DFT results

* tetragonal Fe3Co2 (I4/mmm, tetragonal), +2.25% biaxial strain in the (001) plane: MEAM (force field) volume 11.8 Å³/atom
* orthorhombic Hf3N2O3 (Cmcm, orthorhombic): PET-OMAD-S (machine-learned potential) volume 13.7 Å³/atom
* Cd2PI (P3m1), +2% uniaxial strain along [11-20]: PBEsol volume 31.2 Å³/atom
* Ge2Si3 (C2/m), -2.4% biaxial strain in the (001) plane: PET-OMAD-S (machine-learned potential) volume 20.4 Å³/atom
* HfNbO4 (P-4m2): BLYP formation energy -3.00 eV/atom
* Sn7Si (Cm): LAK (remark: doubtful: it includes the strain energy of another functional's geometry) formation energy 0.12 eV/atom
* trigonal SrZnO2 (strontium zinc oxide) (P3m1, trigonal), at 0.5 GPa: CHGNet 0.3.0 (machine-learned potential) elastic constant C44 17.45 GPa, Poisson's ratio (Hill average) 0.417, longitudinal speed of sound in a polycrystal 4.785 km/s, transverse speed of sound in a polycrystal 1.802 km/s, elastic Debye temperature 236.4 K
* orthorhombic Cs2Pb2Br5I (Cmmm, orthorhombic): PBEsol hole mass (harmonic mean over directions) 0.148 m_e
* monoclinic InGaSe3 (C2/m, monoclinic): r2SCAN formation energy -0.54 eV/atom
* monoclinic CoAuSe4 (P21/c, monoclinic), +2% biaxial strain in the (001) plane: LDA density of states within about 0.4 eV of the Fermi level 0.554 states/eV per atom
* hcp tantalum: RPBE density of states within about 0.2 eV of the Fermi level 1.363 states/eV per atom
* Hf2ZrS5Se, nanosheet: PBEsol (remark: doubtful) electron effective mass 0.45 m_e
* hexagonal Pd2BiAs (P-6m2, hexagonal): PBE elastic constant C13 94.71 GPa, elastic constant C33 113.2 GPa, elastic constant C44 23.52 GPa, Poisson's ratio (Hill average) 0.436, longitudinal speed of sound in a polycrystal 3.460 km/s, transverse speed of sound in a polycrystal 1.164 km/s
* orthorhombic germanium monosulfide (Pnma, orthorhombic): rev-vdW-DF2 theoretical band gap 1.07 eV [observed: band gap 1.69 eV (orthorhombic layered, 80 K, optical absorption)]
* monoclinic SiGe2N4 (P21/m, monoclinic), at 12 GPa: HSE06@PBE theoretical smallest direct gap 5.075 eV
* GaAl3Sb4 (Pmm2): rSCAN density of states within about 0.2 eV of the Fermi level 0.513 states/eV per atom